rhombohedral ordered Mg0.5Zn0.5O (space group R-3m, no. 166), uniaxial strain ∥ [11-20]: +1.5% by rigid-ion Morse (force field) => strain energy per atom 1.705 meV/atom, applied uniaxial stress (σ > 0 for tension) 3.876 GPa
trigonal ordered CdS0.5Se0.5 (space group P3m1, no. 156), uniaxial strain ∥ [11-20]: +0.5% by PBE0@PBE => calculated bandgap 2.32 eV
monoclinic Ge7C (space group C2/m, no. 12), +0.75% (001) biaxial strain by DFT (LDA) => average volume per atom 19.8 Å3/atom
tetragonal SnZrO4 (space group I-4m2, no. 119) by DFT-PBEsol (remark: without LO-TO splitting) => highest-frequency Γ mode without LO–TO splitting 694 1/cm
TiO2 (space group P42/nmc), on the lattice of ZrO2 by DFT-PBEsol (remark: without LO-TO splitting) => highest-frequency Γ mode without LO–TO splitting 567 1/cm [expt.: unstrained TiO2 (rutile, P42/mnm): highest zone-centre phonon = 826 cm⁻¹ (Raman)]
hexagonal Zn3LiB (space group P6/mmm, no. 191) by DFT-PBEsol => calculated bandgap 0.00 eV
cubic HgCsCl3 by PW91 => formation energy from the elements -1.47 eV per atom
trigonal ordered MoVS3.5Te0.5 (space group P3m1, no. 156), -2% (0001) biaxial strain by PBE+D3(BJ) => mean density of states in a window of roughly ±0.4 eV centred on EF 0.376 states/eV per atom, electron spin polarization in an energy window around EF -16.67 %, max. atomic spin moment ms 0.710 μ_B, strain energy per atom 10.77 meV/atom, average in-plane normal stress (+ tensile, − compressive) -4.788 GPa
hexagonal AgYO2 (space group P6_3/mmc, no. 194) by DFT-PBE => calculated min. direct gap 2.722 eV
orthorhombic ordered Zr0.75Ti0.25O2 (space group Pmm2, no. 25) by SevenNet-l3i5 (machine-learned potential) => average volume per atom 11.5 Å3/atom
trigonal WSSe (space group P-3m1, no. 164), -1.2% (0001) biaxial strain by HSE06@PBE => calculated bandgap 1.18 eV [expt.: WSSe (P3m1): optical gap = 1.89 eV (film, 1 layer, 4 K, reflectance contrast and photoluminescence)]
tetragonal In2AgNi3 (space group I4mm, no. 107) by DFT-PBEsol => average volume per atom 15.5 Å3/atom
orthorhombic Te (space group Pmc2_1, no. 26) by DFT-PBE => mean density of states in a window of roughly ±0.2 eV centred on EF 0.549 states/eV per atom, mean Fermi speed 11.12 10⁵ m/s
alpha-AlF3 (space group R-3c, no. 167) by DFT-PBE => c-axis lattice parameter 12.64 angstrom, theoretical density 2.957 g/cm^3, average nearest-neighbour interatomic distance 1.826 angstrom [expt.: a = 4.92, c = 12.48 Å (D0_14), density = 3.07 g/cm³ (288 to 298 K)]
orthorhombic MoZrHfN3 (space group Imm2, no. 44) by DFT-r2SCAN => mean density of states in a window of roughly ±0.2 eV centred on EF 0.384 states/eV per atom
orthorhombic ordered MgPbSe0.5Te1.5 (space group Fmm2, no. 42) by DFT-PBE => directionally averaged hole effective mass (harmonic mean) 0.464 m_e